Computed values

Compound, Space group, System, experiment, Method, Remark, Mean atomic volume [Å^3/atom]
ordered In0.375Al0.625P0.125As0.875, "R3m, #160", -, -, MACE-MPA-0 (machine-learned potential), -, 25.1
AgCrP2S6, P2/c, -1.2% uniaxial strain along [001], unstrained AgCrP2S6 (P2/c): volume = 20.32 Å³/atom (diffraction), rev-vdW-DF2, not the ground state, 20.0
Ag2PdTe, "Cmcm, #63", -, -, DFT (r2SCAN), -, 20.7
ordered GaAs0.8Sb0.2, "R-3m, #166", -, -, GFN1-xTB (tight binding), -, 20.1
CuFeSr2O4, "C2/m, #12", P = 3 GPa, -, hybrid DFT (HSE06), -, 14.6
PbZnSeTe, P2/m, -, -, DFT (PBEsol), -, 25.5
CrB-type yttrium monosilicide, "Cmcm, #63", -, -, hybrid DFT (HSE06), -, 21.6
Cs2KBiBr6, Fm-3m, -, -, hybrid DFT (HSE06), -, 43.1
Cr6TaGe6, "P6/mmm, #191", -, -, DFT (r2SCAN), -, 13.5
Al9NbTi2, "C2/m, #12", (001)-plane biaxial strain: +2%, -, DFT (PBEsol), -, 16.1
AgPtSr2, "R3m, #160", -, -, PET-MAD-S 1.6 (machine-learned potential), -, 35.1
AlAgClBr3, "P1, #1", -, -, PET-MAD-S 1.6 (machine-learned potential), -, 32.4